Calculated properties

According to r2SCAN+rVV10//rev-vdW-DF2 in VASP, A15 Mo₃Si has a formation energy from the elements of -0.34 eV per atom. In the lab, it shows a formation enthalpy of -125.2 kJ/mol, or -0.3244 eV/atom (298 K, combustion calorimetry). According to optB88-vdW//rev-vdW-DF2, B6P (space group R-3m) (remark: not checked against measurements) has a formation energy from the elements (from α-boron and black phosphorus) of -0.31 eV per atom. According to r2SCAN+rVV10//rev-vdW-DF2, Sc₃P₂ (space group Pnma, #62) (remark: not checked against measurements; counts from a magnetic state of an element, which rev-vdW-DF2 finds nonmagnetic) has a formation energy from the elements (from solid Sc and black phosphorus) of -1.45 eV per atom. According to rev-vdW-DF2, wurtzite AlN (space group P63mc) (remark: not checked against measurements) has a formation energy from the elements of -1.55 eV per atom. Experiment gives it a formation enthalpy of -76.47 kcal/mol (single crystal, 298.15 K, direct nitridation calorimetry). At the RPA@PBEsol//rev-vdW-DF2 level, ε-CoSi (remark: not checked against measurements; counts from a ferromagnet, for which the RPA is doubtful) shows a formation energy from the elements of -0.50 eV per atom. As measured, it has a formation enthalpy of -100 kJ/mol (298 K). At the rev-vdW-DF2 level, ZrB₁₂ (space group Fm3̄m, #225) (remark: not checked against measurements) shows a formation energy from the elements of -0.23 eV per atom. At the PBEsol on r2SCAN geometries level, TiN (space group Fm-3m) shows a formation energy from the elements of -1.93 eV per atom. In experiments on TiN (Fm-3m), the formation enthalpy is -338 kJ/mol, or -1.75 eV/atom (rock-salt (B1), 293 K). At the rev-vdW-DF2 level, Th2S3-type Ti₂O₃ (space group Pnma, #62) (remark: not checked against measurements) shows a formation energy from the elements of -3.09 eV per atom. Experiment gives Ti2O3 (β, R-3c) a formation enthalpy of -1520.9 kJ/mol (298 K). At the rev-vdW-DF2 level, 3C-SiC (space group F4̄3m, #216) (remark: not checked against measurements) shows a formation energy from the elements of -0.26 eV per atom. In the lab, it shows a formation enthalpy of -65.3 kJ/mol (β, cubic, 298 K). At the RPBE on rescaled r2SCAN geometries level, TiSi (space group Pnma, #62) shows a formation energy from the elements of -0.74 eV per atom. Experimentally, TiSi (orthorhombic, Pnma) has a formation enthalpy of -39.2 kcal/mol. At the r2SCAN+rVV10//rev-vdW-DF2 level, gamma-TiH (space group P4₂/mmc, #131) (remark: not checked against measurements) shows a formation energy from the elements of -0.45 eV per atom. At the rev-vdW-DF2 level, ZrZn22 (space group Fd-3m) (remark: not checked against measurements) shows a formation energy from the elements of -0.06 eV per atom. According to r2SCAN+rVV10//rev-vdW-DF2, Ni₂H (space group P3̄m1, #164) (remark: not checked against measurements) has a formation energy from the elements of 0.03 eV per atom. As measured, NiH0.5 (alloy) has a formation enthalpy of -2.2 kJ/mol (298 K, calorimetry). At the r2SCAN+rVV10//rev-vdW-DF2 level, NbCl₅ (space group C2/m, #12) (remark: not checked against measurements; has imaginary modes) shows a formation energy from the elements of -1.58 eV per atom. In the lab, it shows a formation enthalpy of -797.5 kJ/mol (monoclinic, 298 K). At the r2SCAN+rVV10//rev-vdW-DF2 level, tetragonal HfH₂ (remark: not checked against measurements) shows a formation energy from the elements of -0.56 eV per atom. Experiment gives HfH2 (I4/mmm) a formation enthalpy of -133 kJ/mol (298 K). According to RPBE on rescaled r2SCAN geometries, IrSi (space group Pnma) has a formation energy from the elements of -0.68 eV per atom. Measurements on it find a formation enthalpy of -133.89 kJ/mol, or -0.69383 eV/atom. According to RPBE//rev-vdW-DF2, V₂P (space group Pnma, #62) (remark: not checked against measurements) has a formation energy from the elements (from solid V and black phosphorus) of -0.79 eV per atom. According to optB88-vdW//rev-vdW-DF2, β-ZrSi has a formation energy from the elements of -0.86 eV per atom. Measurements on ZrSi (phase not stated) find a formation enthalpy of -155 kJ/mol, or -0.802 eV/atom (298 K). According to r2SCAN+rVV10//rev-vdW-DF2, WCl₅ (space group C2/m, #12) (remark: not checked against measurements; open d shells are described poorly without a U) has a formation energy from the elements of -1.10 eV per atom. Experiment gives it a formation enthalpy of -518 kJ/mol (monoclinic). According to r2SCAN+rVV10//rev-vdW-DF2, marcasite-type RuP₂ (remark: not checked against measurements) has a formation energy from the elements (from solid Ru and black phosphorus) of -0.70 eV per atom. At the RPBE//rev-vdW-DF2 level, MoCl₄ (space group P3̄1m, #162) (remark: not checked against measurements; has imaginary modes; open d shells are described poorly without a U) shows a formation energy from the elements of -0.71 eV per atom. Experimentally, MoCl4 (phase not stated) has a formation enthalpy of -479 kJ/mol (298 K). According to r2SCAN+rVV10//rev-vdW-DF2, PdP₂ (space group C2/c, #15) (remark: not checked against measurements; counts from a falsely ferromagnetic state of an element) has a formation energy from the elements (from solid Pd and black phosphorus) of -0.49 eV per atom. According to optB88-vdW//rev-vdW-DF2, CrB-type NbB (remark: not checked against measurements) has a formation energy from the elements of -0.75 eV per atom. According to r2SCAN, W₂N (space group I4₁/amd, #141) has a formation energy from the elements of -0.11 eV per atom. Experimentally, W2N (Fm-3m) has a formation enthalpy of -17 kcal/mol, or -0.246 eV/atom (298 K). According to rev-vdW-DF2, anti-CdI2-type Ti₂O (remark: not checked against measurements) has a formation energy from the elements of -1.94 eV per atom. According to rev-vdW-DF2, B82-AlZr₂ (space group P6₃/mmc, #194) has a formation energy from the elements of -0.37 eV per atom. According to RPBE//rev-vdW-DF2, CsCl-type RuSi has a formation energy from the elements of -0.60 eV per atom. Experiment gives RuSi (phase not stated) a formation enthalpy of -84.5 kJ/mol (298 K). At the rev-vdW-DF2 level, Ta₅P₃ (space group Pnma, #62) (remark: not checked against measurements) shows a formation energy from the elements (from solid Ta and black phosphorus) of -0.77 eV per atom. According to rev-vdW-DF2, Zn₁₆Ti (space group Cmcm, #63) (remark: not checked against measurements) has a formation energy from the elements of -0.06 eV per atom. According to r2SCAN+rVV10 on rescaled r2SCAN geometries, Ti₅Si₃ (space group P6₃/mcm, #193) has a formation energy from the elements of -0.82 eV per atom. Measurements on it find a formation enthalpy of -579.5 kJ/mol, or -0.7508 eV/atom (hexagonal, 298 K). According to RPBE on rescaled r2SCAN geometries, AlTi₂N (space group P6₃/mmc, #194) has a formation energy from the elements of -1.06 eV per atom. At the r2SCAN+rVV10//rev-vdW-DF2 level, orthorhombic Ni₄B₃ (remark: not checked against measurements) shows a formation energy from the elements of -0.29 eV per atom. In experiments on it, the formation enthalpy is -179.1 kJ/mol, or -0.2652 eV/atom (orthorhombic, 298 K).